Calculated properties

PBEsol predicts that a film, in (101) orientation, of WSi (about 11 Å thick, with C for the outermost Si) has an E_vac − EF of 5.00 eV.
PBEsol+DMFT predicts that an AuMn2N(11-20) slab [R-3m, #166] (7.2 Å film) has a computed Eg of 0.00 eV.
r2SCAN gives Sn3Ge3Si [P1, #1] a mean density of states in a window of roughly ±0.4 eV centred on EF of 0.073 states/eV per atom.
HSE06+D3(BJ) gives ordered WS1.5Te0.5 [Cm, #8] a CBM effective mass of 0.48 m0.
HSE06 predicts that a film, in (100) orientation, of AlZn2Cu (about 9 Å thick (on the ordered crystal's own axes), with Au for the outermost Al) has a computed Eg of 0.00 eV.
r2SCAN predicts that the (100) surface of NbVC [Pnma] (15.7 Å film) has a mean density of states in a window of roughly ±0.2 eV centred on EF of 0.519 states/eV per atom.
HSE06+D3 gives a nanosheet of HfAg2Cl6 [P-31m, #162] (2 layers) an average nearest-neighbor distance of 2.521 Å, a z_max − z_min of the atomic positions of 8.937 Å and an average interlayer distance d of 6.044 Å.
rigid-ion Morse (force field) predicts that CaIrO3-type magnesium metagermanate has a volume per atom of 9.4 A^3/atom. Experimentally, MgGeO3 (C2/c) has a volume of 10.88 Å³/atom (293 K, diffraction).
GAM predicts that Pd4SrSi [Pmma, #51] has a mean density of states in a window of roughly ±0.4 eV centred on EF of 0.337 states/eV per atom.
LDA predicts that the neutral V_C defect in Ti4C2AsSe [P-6m2, #187] (32-atom cell) has a mean density of states in a window of roughly ±0.4 eV centred on EF of 0.510 states/eV per atom.
SevenNet-l3i5 (machine-learned potential) gives the (010) surface of Ag2AuGaF6 [C2/m] (17.1 Å film) a surface energy per unit area of 0.22 J m-2.
r2SCAN gives Pb3Sn [I-42d, #122] a volume per atom of 31.2 A^3/atom.
HSE06 predicts that a (11-20) film of HfN (about 8 Å thick) has a computed Eg of 0.00 eV.
LDA (VWN) gives HfCo2Si2 [I4/mmm, #139] a mean density of states in a window of roughly ±0.4 eV centred on EF of 0.565 states/eV per atom.
r2SCAN+SOC predicts that a Bi4ScMg2Ba2(001) slab [C2/m, #12] (14.4 Å film) (remark: doubtful: it includes the strain energy of another functional's geometry) has a surface energy per unit area of 0.47 J m-2.
PET-MAD-S 1.6 (machine-learned potential) gives PtTe5 [Cmmm] a volume per atom of 31.4 A^3/atom.
BLYP gives the neutral Pt_Nb defect (8-fold site) in Pt3Nb5O [P63/mcm, #193] (36-atom cell) a mean density of states in a window of roughly ±0.4 eV centred on EF of 0.689 states/eV per atom.
TM predicts that Ag substituting for Rh (site 4 of 5) in Rh5Co7 [P3m1] (20% Ag) has a mean density of states in a window of roughly ±0.4 eV centred on EF of 1.060 states/eV per atom, a DOS spin polarization near EF of -25.61 %, a M_tot per cell of 14.29 μB and a largest local spin magnetic moment μ_spin of 1.956 μB.
GAM predicts that the Pd_Ag defect (site 1 of 3) in Cu2Ag5 [R-3m, #166] (1 in 20) has a substitution energy of -0.37 eV.
LDA predicts that the Zr_Y defect (site 1 of 2) in Sc4Y3N7 [R-3m, #166] (1 in 9) (remark: doubtful: it includes the strain energy of another functional's geometry) has a substitution energy of -1.12 eV.
WC gives a film, in (100) orientation, of Rh2Ge (about 11 Å thick) a mean density of states in a window of roughly ±0.2 eV centred on EF of 0.884 states/eV per atom.
PBEsol predicts that a La6Te3SeS2(010) slab [C2/m, #12] (19.3 Å film) has a surface energy per unit area of 1.00 J m-2.
HSE06 predicts that Rb2PdI6 (rubidium hexaiodopalladate) [I4/m, #87] has a computed lowest direct bandgap of 0.979 eV.
r2SCAN predicts that the W_Hf defect in TiZrHf2N4 [R-3m, #166] (1 in 8) has a mean density of states in a window of roughly ±0.4 eV centred on EF of 0.338 states/eV per atom.
r2SCAN+SOC predicts that a Pt2LaSrAs2(11-20) slab [P-3m1, #164] (8.6 Å film) has an E_vac − EF of 3.96 eV.
PBEsol gives the (010) surface of MoNiB2 [P21/m] (6.0 Å film) a surface energy per unit area of 3.44 J m-2.
HSE06 predicts that a ZnCuNiRh(110) slab [F-43m, #216] (10.2 Å film) (remark: doubtful: it includes the strain energy of another functional's geometry) has a surface energy per unit area of 1.71 J m-2.
HSE06 gives a film, in (110) orientation, of AgZrMg (about 12 Å thick (on the ordered crystal's own axes), with Au for the outermost Ag) a computed Eg of 0.00 eV.
mBEEF gives Pt2NiCu5 [Pmmm] a mean density of states in a window of roughly ±0.4 eV centred on EF of 0.793 states/eV per atom.
r2SCAN+rVV10 gives an Al4Ru5Cr(110) slab [P4/mmm, #123] (4.2 Å film) (remark: doubtful: it includes the strain energy of another functional's geometry) a surface energy per unit area of 2.78 J m-2.
HSE06 predicts that the neutral Cu_i defect in GaPO2S2 [P1, #1] (36-atom cell) has a computed largest Eg near the Fermi energy of 1.441 eV, a computed E_gap (HOMO-LUMO) of 1.062 eV, a M_tot per cell of 1 μB and a largest local spin magnetic moment μ_spin of 0.173 μB.
SOGGA11-X gives the neutral V_Rb defect in Bi2Ca2RbCs [P4mm, #99] (24-atom cell) a M_tot per cell of 1 μB and a largest local spin magnetic moment μ_spin of 0.319 μB.